* rhombohedral Si2CGe(11-20) surface (space group #160), 5.3 Å thin film: DFT-PBEsol surface energy per unit area 1.30 J m-2
* SnSi2Ge3 (space group P3m1), neutral Ge vacancy (next to 4 Si), 24-atom cell: DFT-PBEsol mean outward NN displacement Δr around the defect -0.589 angstrom, largest host-atom relaxation distance 1.885 angstrom
* cubic TiRuTe(110) surface (space group #216), 8.6 Å thin film: GLLB-SC calculated lowest direct bandgap 0.572 eV
* hexagonal In3Sr(0001) surface (space group #194), 7.5 Å thin film: DFT-PBE workfunction 3.03 eV
* rhombohedral ordered Ga0.5Al0.5As0.5Sb0.5 (space group #160), +0.8% biaxial strain in the (0001) plane, indexed on the ordered cell: PBE0 calculated maximum gap around the Fermi energy 1.664 eV, calculated energy of the lowest unoccupied state relative to the highest occupied state 1.664 eV
* monoclinic La3LuO6 (space group #8): DFT (LDA) (remark: without LO-TO splitting) maximum zone-center phonon frequency (no LO-TO splitting) 558 cm^-1
* orthorhombic GaB5As6 (space group #25), neutral Vac_B center (site 3 of 3), 24-site supercell: DFT (r2SCAN) mean outward NN displacement Δr around the defect 0.059 angstrom, largest host-atom relaxation distance 0.129 angstrom
* NiAs-type PtSn (space group #194): DFT-PBEsol ΔEf -0.60 eV atom⁻¹; vs lab value: formation enthalpy -117 kJ/mol (give or take 0.022, at 298 K, by direct calorimetry)
* tetragonal Ni2TlS2 (space group #139), Fe_Ni center, 1 out of 10: MACE-MPA-0 (machine-learned potential) substitution energy -0.35 eV
* trigonal Li2SnN2(10-11) surface (space group #164), 10.0 Å thin film: DFT-PBEsol average nearest-neighbor distance ⟨dNN⟩ 1.996 angstrom, distance between the top and bottom atomic planes of the slab 11.60 angstrom, shortest interatomic distance 1.822 angstrom
* rhombohedral BiFeO3 (space group #161), neutral Bi_Fe center, supercell size: 30 atoms, reference: pure elements: r²SCAN+rVV10 (remark: doubtful: it includes the strain energy of another functional's geometry) E_form 3.06 eV
* tetragonal LaGe2TaO8 (space group #119): DFT-PBEsol ΔEf -2.39 eV atom⁻¹